Compound & Symmetry & lab value & Method & Volume [Å3/atom] \\
\hline
LaMnSiN & P4/nmm & - & r2SCAN & 16.2 \\
Sc3CSF & P21/m, monoclinic & - & r2SCAN & 15.5 \\
Ho2SiI2 & R-3m & - & r2SCAN+rVV10 & 31.6 \\
CsBa2UO5 & Immm & - & r2SCAN+U & 20.3 \\
NaAlMo2O8 & P-3m1, trigonal & NaAlMo2O8 (C2/c): volume 14.07 Å³/atom (diffraction) & r2SCAN & 13.9 \\
Y2RhAgC & P4/mmm, tetragonal & - & r2SCAN & 19.3 \\
TmZnSn2 & P4/nmm, tetragonal & - & r2SCAN & 22.5 \\
Cu3Al & Pm-3n & - & r2SCAN & 12.2 \\
MgNbRh2 & I4/mmm, tetragonal & - & r2SCAN & 15.3 \\
BaZrGe2O7 & C2, monoclinic & - & r2SCAN & 14.5 \\
HfZrTiNi4As4 & Pm & - & r2SCAN & 15.5 \\
Ag4Zn7Al & Cm & - & r2SCAN & 15.6 \\
HfTi2O & Cmmm, orthorhombic & - & r2SCAN & 14.5 \\
KBaCrS4 & P21/m, monoclinic & - & r2SCAN+rVV10 & 26.4 \\
Y2Ni2Zn3 & C2/m & - & r2SCAN & 17.1 \\
Y3CuGe3 & C2/m, monoclinic & - & r2SCAN & 20.9 \\